Simulation summary

PBE+D3(BJ) predicts that LiSe6V3 (P-3m1, #164) has a theoretical bandgap energy of 0.00 eV. r²SCAN predicts that HLiS (Ama2, #40) has a theoretical bandgap energy of 3.94 eV. Measurements on TiO2 (C2/m) find a band gap of 3.0 eV (TiO2 (B), n-type). GFN1-xTB (tight binding) gives TiO2(B) (C2/m) a theoretical bandgap energy of 2.08 eV. Measurements on GeIrLa (I41md) find a band gap of 0 eV (tI12 (LaPtSi), a metal, no gap). revTPSS gives GeIrLa (I4_1md, #109) a theoretical bandgap energy of 0.00 eV. GW (G₀W₀@PBE) gives AsGa3N4 (P3m1) a theoretical bandgap energy of 0.38 eV. GGA-PBE gives ordered PbGe0.5Si2.5 (Cm, #8) (same cell size and shape as Sn2GeSi5) a theoretical bandgap energy of 0.00 eV. Experiment gives As2O3 (monoclinic, P21/c) a band gap of 4.0 eV. GGA-PBEsol gives As2O3 (P4_2/mcm, #132) a theoretical bandgap energy of 0.00 eV. HSE gives Pb3SeTe2 (P3m1, #156) a theoretical bandgap energy of 0.78 eV. When Si0.5Ge0.5 (alloy, amorphous) is measured, the optical gap is 1.43 eV (film, hydrogenated a-Si,Ge:H, about 50 at.% Ge, magnetron sputtered, Tauc plot). HSE06@PBE predicts that ordered Si0.5Ge0.5 (Imm2, #44) (-2.25% biaxial strain parallel to (100)) has a theoretical bandgap energy of 0.69 eV. GGA-PBEsol gives ordered In0.4Al0.6P0.4As0.6 (R3m, #160) (P = 8 GPa) a theoretical bandgap energy of 0.50 eV. GGA-PBEsol predicts that CHf2N4Zr3 (R-3m, #166) (-0.5% biaxial strain parallel to (0001)) has a theoretical bandgap energy of 0.00 eV. Experimentally, GaP0.25As0.75 (alloy, F-43m) has a band gap of 1.72 eV (film, photoluminescence). PBE0@PBE gives ordered GaP0.25As0.75 (Amm2, #38) a theoretical bandgap energy of 2.28 eV.